According to r2SCAN+D3(BJ), AsSeCl [C2/m] (at 2 GPa) has a mean atomic volume of 23 Å³/atom.

At the PET-MAD-S 1.6 (machine-learned potential) level, Ta5Au [Cmmm] shows a mean atomic volume of 18 Å³/atom.

At the r2SCAN+SOC level, RuMoNbC [P-6m2] shows a mean atomic volume of 13 Å³/atom.

According to SCAN, Au3Pd [I4/mmm] has a mean atomic volume of 16 Å³/atom.

At the optB88-vdW level, TiCuAg [P63/mmc] shows a mean atomic volume of 15 Å³/atom.

At the HSE06 level, MoCs2F5 [P4/mmm] (remark: not the ground state) shows a mean atomic volume of 24 Å³/atom.

At the r2SCAN+rVV10 level, ScGaAl2N4 [P-42m] (+0.5% biaxial strain in the (001) plane) shows a mean atomic volume of 12 Å³/atom.

According to r2SCAN, RhCaTlI6 [P312] has a mean atomic volume of 41 Å³/atom.

According to BEEF-vdW, Pd2Ta3HfSi4 [Cm] has a mean atomic volume of 16 Å³/atom.

At the SOGGA level, Ga6Ir2CeLa [Amm2] (+2% biaxial strain in the (001) plane) shows a mean atomic volume of 19 Å³/atom.

At the rVV10 level, rock-salt PbSe [Fm-3m] (+0.5% biaxial strain in the (110) plane) shows a mean atomic volume of 31 Å³/atom. Experiment gives unstrained PbSe (Fm-3m) a volume of 28.45 Å³/atom (120 K, diffraction).

According to LDA, La2InGe3Al4 [Amm2] has a mean atomic volume of 20 Å³/atom.